{"compound": "monoclinic Nb6Cr", "space_group": "C2/m, monoclinic", "system": "+3% biaxial strain in the (010) plane", "method": "GGA-PBEsol", "computed band gap [eV]": 0.0}
{"compound": "rhombohedral MgCdSeTe", "space_group": "R3m, rhombohedral", "system": "+2% biaxial strain in the (10-10) plane, other dimensions held", "method": "r²SCAN", "computed band gap [eV]": 1.3}
{"compound": "orthorhombic ordered Zr0.25Hf0.75N", "space_group": "Cmmm, orthorhombic", "method": "HSE", "computed band gap [eV]": 0.0}
{"compound": "1T-SiTe2", "system": "+1.2% uniaxial strain along [1-100]", "method": "rVV10", "computed band gap [eV]": 0.0}
{"compound": "orthorhombic Zr3TaAu8", "space_group": "Immm, orthorhombic", "system": "on the lattice of TaNb3Au8", "method": "HISS", "computed band gap [eV]": 0.0}
{"compound": "tetragonal SrCaCu4O4", "space_group": "I-4m2, tetragonal", "method": "HSE", "computed band gap [eV]": 3.0}
{"compound": "tetragonal Ti4NiAg", "space_group": "P4/mmm, tetragonal", "system": "-1% biaxial strain in the (110) plane", "method": "HSEsol", "computed band gap [eV]": 0.0}
{"compound": "orthorhombic C4H3F2N", "space_group": "Pbca, orthorhombic", "system": "at 1 GPa", "method": "rVV10", "computed band gap [eV]": 3.0}
{"compound": "hexagonal TaW3Se8", "space_group": "P-6m2, hexagonal", "method": "HSEsol", "computed band gap [eV]": 0.0}
{"compound": "trigonal MgZn2O3", "space_group": "P3m1, trigonal", "system": "+2.4% uniaxial strain along [11-20]", "method": "GW (G₀W₀@r²SCAN)", "computed band gap [eV]": 3.0, "expt.": "MgZn2O3 (alloy, P63mc): band gap = 3.99 eV (film, optical transmission)"}
{"compound": "monoclinic ZrTi2WC4", "space_group": "C2/m, monoclinic", "method": "SOGGA11", "computed band gap [eV]": 0.0}
{"compound": "rhombohedral Ti3Te4", "space_group": "R-3, rhombohedral", "method": "SOGGA", "computed band gap [eV]": 0.0}
{"compound": "orthorhombic InGa4AlP6", "space_group": "Pmm2, orthorhombic", "method": "HSEsol", "computed band gap [eV]": 2.1}
{"compound": "chalcopyrite CdSnP2", "space_group": "I-42d", "system": "+5.4% shear strain between [110] and [001]", "method": "B3LYP", "computed band gap [eV]": 1.2, "expt.": "unstrained CdSnP2 (chalcopyrite, I-42d): band gap = 1.17 eV"}
{"compound": "orthorhombic HfZrCdC", "space_group": "Amm2, orthorhombic", "system": "+3.38% shear strain between [100] and [010]", "method": "vdW-DF-cx", "computed band gap [eV]": 0.0}
{"compound": "orthorhombic SiI3F", "space_group": "Pnma, orthorhombic", "system": "at 4.5 GPa", "method": "rVV10", "computed band gap [eV]": 2.4}
{"compound": "rhombohedral Sc3C", "space_group": "R-3c, rhombohedral", "method": "r²SCAN+rVV10", "computed band gap [eV]": 0.0}
{"compound": "TiNb2Ru4Al", "space_group": "R-3m", "system": "R-3m order with 100% unlike pairs", "method": "GGA-PBEsol", "computed band gap [eV]": 0.0}
{"compound": "trigonal CuGaN2Se6", "space_group": "P-31c, trigonal", "method": "HSE06+D3(BJ)", "computed band gap [eV]": 0.0}
{"compound": "tetragonal Co6ZnGe", "space_group": "P4/mmm, tetragonal", "system": "no spin", "method": "HSE", "computed band gap [eV]": 0.0}
{"compound": "monoclinic AgCNS", "method": "evGW0@r²SCAN", "computed band gap [eV]": 3.9, "expt.": "AgCNS (C2/c): band gap = 3.4 eV (powder, nanostructure, diffuse reflectance)"}
{"compound": "rhombohedral Ca2SrUO6", "space_group": "R-3, rhombohedral", "method": "HSE", "computed band gap [eV]": 4.2}
{"compound": "trigonal NbMo5N3", "space_group": "P3m1, trigonal", "method": "HSE12s", "computed band gap [eV]": 0.0}
{"compound": "TaNbInGe", "space_group": "P-3m1", "method": "HSE", "remark": "doubtful: it relaxed to a cell whose proportions differ from the given one's by over 8%", "computed band gap [eV]": 0.0}